Computed values

At the G0W0 from r2SCAN level, Cr₂Sn₃O₈(P₂O₇)₂ [P-1] shows a bandgap calculated with G0W0 of 4.73 eV.
At the G0W0 from r2SCAN level, Ca₄Ta₂O₉ [P-3c1] shows a bandgap calculated with G0W0 of 7.05 eV.
According to G0W0 from r2SCAN, In5O5(OH)Cl4 [P21/m] has a bandgap calculated with G0W0 of 2.62 eV.
At the G0W0 from r2SCAN level, NaPtAsS₂ [P2₁] (against: InP) shows a bandgap calculated with G0W0 of 2.66 eV.
According to G0W0 from r2SCAN, MgNiIn₄Al₄F₃₀ [P-1] has a bandgap calculated with G0W0 of 5.48 eV.
At the G0W0 from r2SCAN level, thallium magnesium fluoride (TlMgF₃) [P6₃/mmc] shows a bandgap calculated with G0W0 of 7.68 eV.
At the G0W0 from r2SCAN level, Nd2O3 [P-3m1] (remark: 4f levels left out) shows a bandgap calculated with G0W0 of 5.79 eV. In experiments on Nd2O3 (P-3m1), the band gap is 4.8 eV (optical spectra).
At the G0W0 from r2SCAN level, Cs₆Li₅AlAs₂Te₂Se₂ [Pccm] shows a bandgap calculated with G0W0 of 2.95 eV.
At the G0W0 from r2SCAN level, Mg2ScO2(BO3) [Pbam] shows a bandgap calculated with G0W0 of 8.11 eV.
According to G0W0 from r2SCAN, Na2HgCl4 [Fd-3m] has a bandgap calculated with G0W0 of 5.41 eV.
According to G0W0 from r2SCAN, Li₄Zn₂GaVS₈ [C2] has a bandgap calculated with G0W0 of 2.40 eV.
According to G0W0 from r2SCAN, CaAlGeN₃ [Cc] has a bandgap calculated with G0W0 of 5.04 eV.
At the G0W0 from r2SCAN level, wadeite-type potassium tetrasilicate shows a bandgap calculated with G0W0 of 8.34 eV.
According to G0W0 from r2SCAN, Sr4Sm4Ga3AlO16 [C2] (against: CdTe) (remark: 4f levels left out) has a bandgap calculated with G0W0 of 6.25 eV.
At the G0W0 from r2SCAN level, PbBi₂Sc₂SnO₁₂ [Cmm2] shows a bandgap calculated with G0W0 of 2.17 eV.
According to G0W0 from r2SCAN, ordered Ba₀.₅Sr₀.₅O [R-3m] has a bandgap calculated with G0W0 of 4.63 eV.